Calculated properties

ClGaY (P-3m1) / vdW-DF3-opt2 / mean atomic volume: 23.9 Å^3/atom
GaS₃Tl₃ (P-1) / optB86b-vdW / density ρ: 7.01 g/cm^3 / energy relative to competing phases: 10 meV atom⁻¹
10^18.4 cm⁻³ Na-doped SnS from growth at 350 °C and anion share 1 / VASP (PBEsol) (remark: in holes, at the solubility limit) / log₁₀(doping limit/cm⁻³): 20.21
BaTh2As3 (P-3m1), (0001) surface / r2SCAN / γ_surf: 0.96 J m⁻²
(211) Heusler AlPd₂Zr surface (Fm-3m) / r2SCAN / γ_surf: 1.75 J m⁻²
B20 FeSi / r2SCAN (remark: the magnetic order is undecided) / largest site-resolved magnetic moment: 1.50 μ_B / saturation magnetization: 0.00 T / Fermi-level spin polarization magnitude: 0.0 % / min(E_non-FM) − EFM: -1.9 meV per magnetic atom [lab value: FeSi (phase not stated): saturation moment per atom 0.1 μB (5 K, disordered alloy, per Fe atom, magnetisation measurements)]
Cd₂GeO₄ (Ama2) / r2SCAN+rVV10 / enthalpy of formation: -1.58 eV per atom
(01-13) BaNa₂Te₂ surface (P-3m1) / r2SCAN+rVV10 / γ_surf: 0.38 J m⁻²
GaAs doped with carbon to 10^19.5 atoms/cm³ and grown at a temperature of 550 °C (anion share 0.8) / VASP (PBEsol) (remark: in holes, at the solubility limit) / log₁₀(doping limit/cm⁻³): 16.40
GaHO₂ (P2₁2₁2₁) / r2SCAN / enthalpy of formation: -1.70 eV per atom [lab value: GaHO2 (Pnma): formation enthalpy -705.1 kJ/mol, or -1.827 eV/atom (powder, from solubility measurements and heat-capacity entropy)]
BiCl₆Cs (R-3) / vdW-DF3-opt2 / enthalpy of formation: -1.13 eV per atom
AsRuSe (P2₁/c) / r2SCAN+rVV10 / theoretical bandgap energy: 1.11 eV
(001) Au₃BaSc₄Sn surface (P4/nmm) / r2SCAN / E_vac − EF: 1.68 eV
Si-containing Ge(001) at +2% strain in equilibrium with a reservoir of Te at Δμ = −0.08 eV / r2SCAN / γ_surf: 0.229 J m⁻² / threshold chemical potential for clearing: -0.924 eV / distance to the nearest phase boundary: 0.84 eV / segregation energy ΔE_seg: -0.108 eV
LuNaTe₂ (R-3m), gap: HSE06, wavelength: 589, thickness: 500 / r2SCAN with independent particles and HSE06's gap / difference in optical absorption threshold between polarizations: 0.11 eV / α(589 nm): 0.00 per μm / photovoltaic efficiency limit for an absorber thickness of 500 nm: 1.4 % / ε∞ (IPA): 6.53
La3SnN (Pm-3m), (110) surface / r2SCAN+rVV10 / E_vac − EF: 2.39 eV
BLiO₃Tl₂ (R3) / r2SCAN+rVV10 / theoretical minimum vertical gap between the valence and conduction bands: 3.01 eV
Os₃Ag/Os(0001) (ε = −1%, T = 265 °C, p = 1000 Pa) / RPBE (remark: counted from water less hydrogen) / energy of adsorbed oxygen: -0.34 eV
(110) BaPt surface (Pm-3m) / r2SCAN+rVV10 / E_vac − EF: 2.87 eV
BaInTe₄Y (Pnma) / r2SCAN+rVV10 / enthalpy of formation: -1.36 eV per atom
LiNaS (P4/nmm) / r2SCAN / total magnetic moment per atom: 0.00 Bohr magnetons per atom
threefold vacancy beside Ti and Sc in HfO2 at Δμ(O) = −1.6 eV / VASP (HSE06 single points, Freysoldt) (remark: Fermi level 2 eV below the conduction edge) / formation energy (E_form): 2.69 eV
ScPt2Si2 (C2/m) / PBEsol / density ρ: 10.02 g/cm^3 / DOS at EF: 0.32 per eV per atom
tetragonal CoSe (P4/nmm), (001) surface / r2SCAN / E_vac − EF: 4.77 eV